Calculated properties

crystal & space group & case & functional & remark & result & expt. \\
\hline
ScMnC2 & R-3m & - & SevenNet-0 (machine-learned potential) & doubtful: it relaxed to a cell whose proportions differ from the given one's by over 8% & lowest optical phonon at the zone centre (negative if imaginary) 155.6 cm⁻¹ & - \\
Cu₂Pt & P3̄m1, No. 164 & - & GGA-PBE & - & energy of formation -0.10 eV per atom & - \\
ordered Cd₀.₅Zn₁.₅OTe & P4̄m2, No. 115 & - & MACE-MPA-0 (machine-learned potential) & without LO-TO splitting & top optical phonon 361 cm⁻¹ & - \\
CdBeO₂ & P3m1, No. 156 & - & GGA-PBE & - & volume 11.5 Å³ per atom & - \\
AlRhCo2 & Pmmm & - & GGA-PBEsol & - & density 8.688 g/cm³; mean distance to the nearest neighbour 2.527 Å; lattice constant a 2.621 Å; lattice constant b 3.556 Å; lattice constant c 5.081 Å; mean distance from the Al site to its 14 nearest neighbours 2.697 Å & - \\
ordered CsAl₀.₅Ga₀.₅S₂ & C2, No. 5 & +2.4% biaxial strain in the (001) plane & MS2 & - & mean electron mass 0.42 electron masses & - \\
ordered PbZr₀.₅Ti₀.₅O₃ & I4mm, No. 107 & - & GGA-PBEsol & - & calculated smallest direct gap 2.561 eV & - \\
AgFeGe₄ & I4/mcm, No. 140 & - & GGA-PBE & - & volume 16.8 Å³ per atom & - \\
ZrSi₂GeO₈ & P1̄, No. 2 & - & rigid-ion Morse (force field) & - & volume 9.6 Å³ per atom & - \\
MoTaSe₄ & - & 2D sheet, +1.5% uniaxial strain in its plane, at right angles to a shortest lattice vector & GGA-PBE & - & lowest optical phonon at the zone centre (negative if imaginary) 84.50 cm⁻¹ & - \\
Zr₂Ru₃N₅ & R3̄m, No. 166 & - & revPBE & doubtful: it includes the strain energy of another functional's geometry & energy of formation -0.39 eV per atom & - \\
ordered Cd₀.₅Hg₀.₅S₀.₅Te₀.₅ & R3m, No. 160 & +2.25% shear strain between [1-100] and [0001] & GGA-PBEsol & - & energy relative to the unstrained cell 0.533 meV/atom; shear stress 0.255 GPa & - \\
FeAu7 & I4/mmm & -2% uniaxial strain along [110] & GGA-PBEsol & - & lattice constant a 5.672 Å; lattice constant c 8.219 Å; density 18.02 g/cm³; mean distance to the nearest neighbour 2.836 Å; shortest distance from Fe to its first shell of neighbours 2.836 Å; longest distance from Fe to its first shell of neighbours 2.889 Å & - \\
As & Pm3̄m, No. 221 & - & r²SCAN & - & Poisson's ratio (Hill average) 0.282; longitudinal speed of sound in a polycrystal 4.942 km/s; transverse speed of sound in a polycrystal 2.724 km/s; elastic Debye temperature 334.0 K & As (rhombohedral, R-3m): Debye temperature 285 K (mean value) \\
NiPtRh₂ & P3m1, No. 156 & - & DFT-LDA & - & density of states within about 0.2 eV of the Fermi level 1.953 states/eV per atom; mean Fermi velocity 2.574 10⁵ m/s; spin polarisation near the Fermi level -5.36 %; largest spin moment on one atom 0.423 μB & - \\
ZrCl₄ & P2/c, No. 13 & -2% uniaxial strain along [100] & PBE+D3(BJ) & without LO-TO splitting & top optical phonon 397 cm⁻¹ & - \\
TaNi2 & I4/mmm & +1.5% biaxial strain in the (100) plane & MACE-MPA-0 (machine-learned potential) & - & volume 13.5 Å³ per atom & unstrained TaNi2 (I4/mmm): volume 13.11 Å³/atom (diffraction) \\
Ga3As2Sb & P3m1 & - & GGA-PBEsol & - & volume 24.6 Å³ per atom & - \\
InBN₂ & R3m, No. 160 & at 4 GPa & HSE06@PBE & - & calculated band gap 1.85 eV & - \\
Pd₂Si & Fm3̄m, No. 225 & - & GGA-PBEsol & - & bulk modulus 182 GPa & - \\
ZrSi2O6 & C2 & +1% uniaxial strain along [100] & HSE06@PBE & - & calculated smallest direct gap 7.084 eV & - \\
FeOF & Pmn21 & -3.6% biaxial strain in the (001) plane & DFT-LDA & - & net moment 0.00 μB per atom & - \\
CsCl-type AlFe & - & +2% uniaxial strain along [001], other dimensions held & GGA-PBEsol & - & net moment 0.35 μB per atom & - \\
CuTe₂I & P2₁/c, No. 14 & +6.75% shear strain between [001] and [010] & HSE & - & calculated smallest direct gap 1.587 eV & unstrained CuTe2I (P21/c): optical gap 1.2 eV (single crystal, 298 K, spectral reflectance) \\
WZrSi₂ & Pmmm, No. 47 & at 3 GPa & GGA-PBE & - & volume 15.9 Å³ per atom & - \\
In2GaAl3N6 & P3m1 & - & r²SCAN & - & lowest optical phonon at the zone centre (negative if imaginary) 59.34 cm⁻¹; mean electronic relative permittivity 5.385; long-wavelength refractive index (mean over directions) 2.320 & - \\
ordered PbTe₀.₅S₀.₅ & R3̄m, No. 166 & +2% uniaxial strain along [11-20] & DFT-LDA & - & energy relative to the unstrained cell 1.967 meV/atom; uniaxial stress, positive in tension 1.141 GPa & - \\
FeS & - & 2D sheet & PW91 & - & calculated band gap 0.00 eV & - \\
2H-SiC & P63mc & -2.25% uniaxial strain along [11-20], other dimensions held & WC & - & hole mass (harmonic mean over directions) 0.698 m_e & unstrained SiC (α, hexagonal, P63mc): hole mass 1 m_e \\
Li2BiSbTe4 & Pmma & - & GGA-PBE & - & density 5.990 g/cm³; mean distance to the nearest neighbour 3.022 Å; lattice constant a 6.234 Å; lattice constant b 6.081 Å; lattice constant c 12.51 Å; mean distance from the Te site to its 6 nearest neighbours 3.096 Å & - \\
wurtzite Si₀.₅Ge₀.₅ & - & - & GGA-PBEsol & - & energy relative to the R-3m structure 19.34 meV/atom & - \\
Sc4InN5 & R-3m & +1% uniaxial strain along [11-20] & PET-OMAD-S (machine-learned potential) & - & energy relative to the unstrained cell 1.244 meV/atom; uniaxial stress, positive in tension 3.463 GPa & - \\